First-principles data

Compound  Space group  Case  Functional  Result  experiment
SnCu3Hf4O12  Im-3, #204  -  MACE-MPA-0 (machine-learned potential)  E_f -2.49 eV atom⁻¹  -
HAlO2  Pa-3, #205  started as Pa-3  PBEsol  unit-cell parameter a 4.765 Å; density 3.683 g/cc; mean nearest-neighbour distance 1.380 Å; minimum pair distance r_min around Al sites 1.954 Å  HAlO2 (diaspore, Pnma): density 3.4 g/cm³
Al6As2PSb3  Cm, #8  +0.75% shear strain between [100] and [010]  PBEsol  harmonic average of the effective mass of holes over crystal directions 0.219 m₀; strain energy per atom 0.164 meV atom⁻¹; shear component of the stress tensor 0.274 GPa  -
Mn2GaAl2  P4/m  -  PBE  E_f -0.18 eV atom⁻¹  -
lithium bromide  P6_3/mmc, #194  -  PBE  volume 20.8 Å3/atom  LiBr (Fm-3m): volume 20.81 Å³/atom (diffraction)
Sc2GaAlN4  R3m, #160  at 9 GPa  mBJ  harmonic average of the effective mass of holes over crystal directions 0.861 m₀  -
Bi2Al4O9  Pbam  +2% uniaxial strain along [010]  r²SCAN  volume 12.0 Å3/atom  unstrained Bi2Al4O9 (Pbam): volume 11.91 Å³/atom (300 K, diffraction)
Ba3SrO4  Pm-3m  +4.5% uniaxial strain along [001], other dimensions held  rigid-ion Morse (force field)  strain energy per atom 14.81 meV atom⁻¹; applied uniaxial stress (σ > 0 for tension) 4.801 GPa  -